Computed values

Compound & Symmetry & Case & Theory & Remark & Result & expt. \\
\hline
Ga₅Al₂P₃Sb₄ & R3m & - & MACE-MPA-0 (machine-learned potential) & - & B0 59 GPa & - \\
Na₂CuPS₄ & I4̄2m & - & MACE-MPA-0 (machine-learned potential) & - & E_f -0.60 eV atom⁻¹ & - \\
AlB3N4 & Cm & - & HSE06 hybrid DFT & - & calculated VBM–CBM gap 3.82 eV & - \\
TiS₂ & P6₃/mmc & - & r2SCAN+D3(BJ) & - & D_calc 3.222 g/cm3; average distance from each atom to its closest neighbor 2.435 Å; lattice parameter along the a axis 3.331 Å; c-axis lattice parameter 12.01 Å; minimum Ti–neighbor distance d_min 2.435 Å & TiS2 (P-3m1): density 3.22 g/cm³ (293 K) \\
Ba₂Rh₂Zn & R3̄m & - & r2SCAN meta-GGA & - & mean atomic volume 33.2 Å³/atom & - \\
RuCuAl & Imma & - & r2SCAN meta-GGA & - & magnetic moment per atom 0.28 Bohr magnetons per atom & - \\
TaMo₂O₈ & C2/m & - & MACE-MPA-0 (machine-learned potential) & - & B0 31 GPa & - \\
Co₉Cu₅ & Amm2 & - & MEAM (force field) & - & softest optical mode frequency at q = 0 (negative if unstable) 101.2 cm-1 & - \\
Ni₂Cr₃O₈ & Cmc2₁ & - & r2SCAN meta-GGA & - & largest local magnetic moment (spin contribution) 2.330 μB & - \\
PbS & I4/mmm & - & rev-vdW-DF2 & - & VRH shear modulus G 31.43 GPa; Hill-averaged Young's modulus 79.56 GPa; Poisson's ratio from the Hill-averaged bulk and shear moduli 0.266 & PbS (Fm-3m): shear modulus 31.9 GPa (295 K, Voigt-Reuss-Hill average of measured elastic constants), Young's modulus 70.2 GPa (300 K, ultrasonic pulse-echo), Poisson's ratio 0.27 (polycrystal) \\
Au₄Cu₃Zn & I4/mmm & - & MS-B86bl & - & E_f -0.13 eV atom⁻¹ & - \\
Ga₅As₂Sb₃ & I4̄m2 & - & PET-MAD-S 1.6 (machine-learned potential) & - & E_f -0.30 eV atom⁻¹ & - \\
C₄H₁₂F₄O₂Se₂Sn₂ & P1̄ & - & rVV10 & without LO-TO splitting & highest-frequency Γ mode without LO–TO splitting 3081 cm-1 & - \\
Pt₅AgSe & P4/mmm & - & r2SCAN+rVV10 & - & mean atomic volume 16.3 Å³/atom & - \\
CuSnCl₃ & Pm & - & DFT (PBEsol) & - & mean atomic volume 26.6 Å³/atom & - \\
Mg6Zr3Sc5 & Amm2 & Amm2 order with 62% unlike pairs & r2SCAN meta-GGA & - & density of states within about 0.4 eV of the Fermi energy 0.820 states/eV per atom & - \\
AlBiO3 & P-3m1 & - & HSE06 hybrid DFT & - & calculated direct band gap 2.664 eV & - \\
Sc4Sb2PSe & P4/mmm & - & HSE06 hybrid DFT & - & mean atomic volume 22.4 Å³/atom & - \\
Rb₂ZnGeSe₄ & P4/nbm & - & r2SCAN meta-GGA & - & E_f -0.95 eV atom⁻¹ & - \\
Cs₂PuO₂F₄ & C2/m & - & DFT (PBEsol) & - & mean first-shell distance at the F site 2.168 Å & - \\
RePt₃O₆ & Cmmm & - & HSE06 hybrid DFT & doubtful: the cell is unstable against strain in DFT & B0 266 GPa & - \\
NbVN₂ & P6̄m2 & - & r2SCAN meta-GGA & - & D_calc 7.315 g/cm3; average distance from each atom to its closest neighbor 2.124 Å & - \\
TiTaIrNi₅ & Pmm2 & -0.5% biaxial strain parallel to (010) & r2SCAN meta-GGA & - & distance from Ir to its farthest first-shell neighbor 2.645 Å; (010) out-of-plane strain 0.478 % & - \\
HfZrIr₂Co₂In₂ & P4̄m2 & - & DFT-LDA & doubtful: it includes the strain energy of another functional's geometry & E_f -0.49 eV atom⁻¹ & - \\
Pd₃Ni₇ & C2/m & - & PET-OMat-S (machine-learned potential) & - & E_f 0.03 eV atom⁻¹ & - \\
CaPdGe & P2₁/c & constrained to the CaPdSi lattice & AM05 & - & density of states within about 0.4 eV of the Fermi energy 0.406 states/eV per atom & - \\
Ti₂Ag₂CoCuAl₂ & P4̄m2 & - & DFT-LDA & - & E_f -0.24 eV atom⁻¹ & - \\
NbW2Se2Te4 & P3m1 & - & DFT (PBEsol) & doubtful: it includes the strain energy of another functional's geometry & E_f -0.26 eV atom⁻¹ & - \\
CaMn₂NbO₆ & P1 & - & HSE06 hybrid DFT & - & magnetic moment per atom 0.10 Bohr magnetons per atom & - \\
Pt5Cu2Al7 & Cmmm & - & r2SCAN meta-GGA & - & distance from Cu to its farthest first-shell neighbor 2.902 Å & - \\
Na₂MnS₂ & Ibam & - & PET-OMat-S (machine-learned potential) & not the ground state & B0 29 GPa & - \\
Mn₂RuZnC & P4/mmm & - & SCAN & not the ground state & magnetic moment per atom 1.30 Bohr magnetons per atom & - \\